Computed values

We ran anisotropic Eliashberg theory in r²SCAN on orthorhombic Mg2IrH2 (Cmcm) and found that its anisotropic Migdal–Eliashberg critical temperature Tc calculated with r²SCAN is 0.0 K. We ran anisotropic Eliashberg theory in r²SCAN on cubic Nb6AlTe (F4132) and found that its anisotropic Migdal–Eliashberg critical temperature Tc calculated with r²SCAN is 12.4 K. When ScCu2Al (Fm-3m) is calculated with anisotropic Eliashberg theory in r²SCAN, the anisotropic Migdal–Eliashberg critical temperature Tc calculated with r²SCAN is 0.0 K. Experiment gives Nb (Im-3m) a superconducting temperature of 9.2 K (by SQUID magnetometry, on a single crystal). When cubic columbium (Im-3m) is calculated with anisotropic Eliashberg theory in r²SCAN, the anisotropic Migdal–Eliashberg critical temperature Tc calculated with r²SCAN is 16.8 K. We ran anisotropic Eliashberg theory in r²SCAN on hexagonal Ti2NbN3 (P63/mmc) and found that its anisotropic Migdal–Eliashberg critical temperature Tc calculated with r²SCAN is 5.1 K. When orthorhombic LiAl2B4 (Immm) is calculated with anisotropic Eliashberg theory in r²SCAN, the anisotropic Migdal–Eliashberg critical temperature Tc calculated with r²SCAN is 0.0 K. We ran anisotropic Eliashberg theory in r²SCAN on cubic Nb12AlSiSb2 (Fm-3) and found that its anisotropic Migdal–Eliashberg critical temperature Tc calculated with r²SCAN is 18.7 K. We ran anisotropic Eliashberg theory in r²SCAN on CaPdH2 (P4/mmm) and found that its anisotropic Migdal–Eliashberg critical temperature Tc calculated with r²SCAN is 1.3 K. When tetragonal Li2PdAs2 (I41/amd) is calculated with anisotropic Eliashberg theory in r²SCAN, the anisotropic Migdal–Eliashberg critical temperature Tc calculated with r²SCAN is 2.4 K. When tetragonal TiSiTe (P4/nmm) is calculated with anisotropic Eliashberg theory in r²SCAN, the anisotropic Migdal–Eliashberg critical temperature Tc calculated with r²SCAN is 0.0 K. In the lab, ThPb3 (Pm-3m) shows a superconducting temperature of 5.55 K (AuCu3 type). When ThPb3 (Pm-3m) is calculated with anisotropic Eliashberg theory in r²SCAN, the anisotropic Migdal–Eliashberg critical temperature Tc calculated with r²SCAN is 3.9 K. We ran anisotropic Eliashberg theory in r²SCAN on hexagonal Hf6RuSb2 (P-62m) and found that its anisotropic Migdal–Eliashberg critical temperature Tc calculated with r²SCAN is 3.1 K. We ran anisotropic Eliashberg theory in r²SCAN on cubic LiYRh4 (F-43m) and found that its anisotropic Migdal–Eliashberg critical temperature Tc calculated with r²SCAN is 16.9 K. When ZrRuSb (F-43m) is calculated with anisotropic Eliashberg theory in r²SCAN, the anisotropic Migdal–Eliashberg critical temperature Tc calculated with r²SCAN is 7.5 K. We ran anisotropic Eliashberg theory in r²SCAN on orthorhombic Li2IrN (Immm) and found that its anisotropic Migdal–Eliashberg critical temperature Tc calculated with r²SCAN is 2.5 K. We ran anisotropic Eliashberg theory in r²SCAN on hexagonal LaMgCd (P-6m2) and found that its anisotropic Migdal–Eliashberg critical temperature Tc calculated with r²SCAN is 3.9 K. We ran anisotropic Eliashberg theory in r²SCAN on cubic TiTaRu2 (Fm-3m) and found that its anisotropic Migdal–Eliashberg critical temperature Tc calculated with r²SCAN is 7.6 K. We ran anisotropic Eliashberg theory in r²SCAN on cubic YScS2 (Fd-3m) and found that its anisotropic Migdal–Eliashberg critical temperature Tc calculated with r²SCAN is 6.2 K. When orthorhombic YC4 (Cmcm) is calculated with anisotropic Eliashberg theory in r²SCAN, the anisotropic Migdal–Eliashberg critical temperature Tc calculated with r²SCAN is 0.0 K. When orthorhombic Pt2CuB (Cmcm) is calculated with anisotropic Eliashberg theory in r²SCAN, the anisotropic Migdal–Eliashberg critical temperature Tc calculated with r²SCAN is 0.0 K. When orthorhombic La2Rh2Au (Cmmm) is calculated with anisotropic Eliashberg theory in r²SCAN, the anisotropic Migdal–Eliashberg critical temperature Tc calculated with r²SCAN is 2.6 K. We ran anisotropic Eliashberg theory in r²SCAN on Hf3W2ReGe3 (Amm2) and found that its anisotropic Migdal–Eliashberg critical temperature Tc calculated with r²SCAN is 9.9 K. We ran anisotropic Eliashberg theory in r²SCAN on Pt2ZnGa (P4/mmm) and found that its anisotropic Migdal–Eliashberg critical temperature Tc calculated with r²SCAN is 1.4 K. We ran anisotropic Eliashberg theory in r²SCAN on cubic LaYSn6 (Fm-3m) and found that its anisotropic Migdal–Eliashberg critical temperature Tc calculated with r²SCAN is 6.0 K.